Calculated properties

1. Cd2SiMoO7 (Cm): DFT-PBEsol lattice constant a 6.618 Å, lattice constant b 9.148 Å, lattice constant c 5.070 Å, density 5.067 g/cm³, mean distance to the nearest neighbour 1.797 Å, β of the conventional cell 100.2 °
2. GaSb (I-4m2), -0.75% uniaxial strain along [110]: DFT (LDA) density of states within about 0.2 eV of the Fermi level 0.378 states/eV per atom, mean Fermi velocity 12.27 10⁵ m/s, energy relative to the unstrained cell 0.601 meV/atom, uniaxial stress, positive in tension -0.927 GPa
3. orthorhombic TiBaO₃, ε_biax = +0.75% in the (010) plane: DFT-PBEsol lattice constant a 3.984 Å, lattice constant b 5.637 Å, lattice constant c 5.715 Å, density 6.034 g/cm³, mean distance to the nearest neighbour 2.074 Å, shortest distance from Ba to its first shell of neighbours 2.769 Å; vs expt.: TiBaO3 (Amm2): a = 3.99, b = 5.669, c = 5.682 Å (diffraction, on the paper's own axes); unstrained TiBaO3 (perovskite, P4mm): density = 6.02 g/cm³
4. quaternary Heusler GaCoFeCr: DFT-r2SCAN (remark: doubtful: it includes the strain energy of another functional's geometry) energy of formation 0.00 eV/atom